DFT results

[r²SCAN] tetragonal MgIn2SiAs4 (space group I-42m): mean atomic volume = 25.9 Å3/atom
[r²SCAN] Zn5I2O12 (space group R3): mean atomic volume = 10.9 Å3/atom
[r²SCAN] InW2N3 (space group P-6m2): mean atomic volume = 11.9 Å3/atom
[r²SCAN] tetragonal Ho8Al4Ge8H (space group P4), spin-unpolarized: mean atomic volume = 19.6 Å3/atom
[r²SCAN] Na2Ca3Al8Te16 (space group P222): mean atomic volume = 31.4 Å3/atom
[r²SCAN] rock-salt terbium monophosphide: mean atomic volume = 23.1 Å3/atom; vs measured: volume = 23.00 Å³/atom (diffraction)
[r²SCAN] cubic PtCd3 (space group Pm-3m): mean atomic volume = 18.5 Å3/atom
[r²SCAN] hexagonal BaV2WO6 (space group P-62m): mean atomic volume = 13.2 Å3/atom
[GGA-PBEsol] monoclinic YMgF5 (space group C2/c): mean atomic volume = 14.0 Å3/atom
[r²SCAN+rVV10] Al2TeO6 (space group P42/mnm): mean atomic volume = 9.5 Å3/atom
[r²SCAN] tetragonal V2Al5Ge (space group P4/mmm): mean atomic volume = 14.6 Å3/atom
[r²SCAN] cubic Zr4Pd3CuSn4 (space group P-43m): mean atomic volume = 21.1 Å3/atom
[r²SCAN] orthorhombic NaLaSiO4 (space group Pnma): mean atomic volume = 13.3 Å3/atom
[r²SCAN] NaMgAlH6 (space group P321): mean atomic volume = 10.0 Å3/atom
[r²SCAN] hexagonal LiV3N4 (space group P6_3/mmc): mean atomic volume = 8.6 Å3/atom
[r²SCAN] TlLaTe2 (space group R-3m): mean atomic volume = 38.3 Å3/atom
[r²SCAN] orthorhombic Pt3Si (space group Cmcm): mean atomic volume = 15.4 Å3/atom
[r²SCAN] cubic Sb12SiO20 (space group I23): mean atomic volume = 14.8 Å3/atom
[r²SCAN] orthorhombic MgRe2N4 (space group Pnnm): mean atomic volume = 10.7 Å3/atom
[r²SCAN] monoclinic Cu2GeO3 (space group Cc): mean atomic volume = 12.4 Å3/atom
[r²SCAN+U] triclinic PtW7O24 (space group P-1): mean atomic volume = 12.9 Å3/atom
[r²SCAN+rVV10] rhombohedral Sr6Mg2Sb2Te5 (space group R-3m): mean atomic volume = 34.9 Å3/atom
[r²SCAN] tetragonal TaW2Si (space group P4/nmm): mean atomic volume = 15.6 Å3/atom
[HSE] orthorhombic LuTi2O5F (space group Pnma): mean atomic volume = 11.1 Å3/atom